We ran r2SCAN meta-GGA on trigonal BaSi2 (P-3m1) (ε_biax = -0.75% in the (0001) plane) and found that its volume per atom is 25 Å³/atom. Experiment gives unstrained BaSi2 (P-3m1) a volume of 25.20 Å³/atom (diffraction).
We ran GGA-PBEsol on ZrTiLiIn (P4mm) and found that its bulk elastic modulus is 85 GPa.
When Rb2HgTe (Fm-3m) is calculated with DSH, the calculated E_g^dir is 2.918 eV.
When Sc2Li (P21/m) is calculated with mBEEF, the density of states within about 0.4 eV of the Fermi energy is 1.250 states/eV per atom.
When ordered LiMg0.5Zn0.5N (R3m) is calculated with BEEF-vdW, the formation energy is -0.5 eV/atom.
When ordered Ge0.75Sn0.25S0.5Se0.5 (Cmmm) is calculated with PBE0+SOC, the volume per atom is 22 Å³/atom.
When Y4Se3SCl4 (Fmm2) is calculated with r2SCAN+D3(BJ)-ATM, the volume per atom is 28 Å³/atom.
When AuO2F6 (P-1) (at 3 GPa) is calculated with rVV10, the volume per atom is 12 Å³/atom. Experiment gives AuO2F6 (P-1) at ambient pressure a volume of 13.27 Å³/atom (diffraction).
We ran AM05 on Ti2Au (I4/mmm) and found that its formation energy is -0.4 eV/atom.
When RbIn4I5 (I4/m) ((001) biaxial strain, ε_∥ = +2.25%, ε_⊥ = 0) is calculated with PBE0+SOC, the calculated band-gap energy is 3.1 eV.
We ran PET-OMat-S (machine-learned potential) on MnAgZnIn (P4mm) (under uniaxial strain of -1.5% in the [110] direction) (remark: doubtful: it relaxed to a cell whose proportions differ from the given one's by over 8%) and found that its lowest ω_opt(Γ) (< 0 if imaginary) is 64.49 cm^-1.
We ran HSE12s on LiSnBr3 (P2_1/m) ([100], [010] shear strain component = +1.12%) and found that its calculated band-gap energy is 3.3 eV.
When Ni8Sn (I4/mmm) (ε_biax = -1.5% in the (001) plane) is calculated with r2SCAN meta-GGA, the out-of-plane strain normal to (001) is 1.740 %.
We ran SevenNet-0 (machine-learned potential) on Lu4N3 (I4/mmm) (remark: without LO-TO splitting) and found that its top zone-centre optical mode is 416 cm^-1.
When Ni6Zn2N (P4/mmm) is calculated with SevenNet-0 (machine-learned potential), the stiffness matrix element C44 is 62.85 GPa, the Hill-averaged Poisson ratio is 0.365, the v_L (polycrystal) is 5.648 km/s, the isotropic aggregate V_S is 2.602 km/s and the elastic Debye temperature θ_D is 392.3 K.
When In2GaAlSb3As (P1) (+1% biaxial strain in the (001) plane) is calculated with GGA-PBEsol (remark: without LO-TO splitting), the top zone-centre optical mode is 320 cm^-1.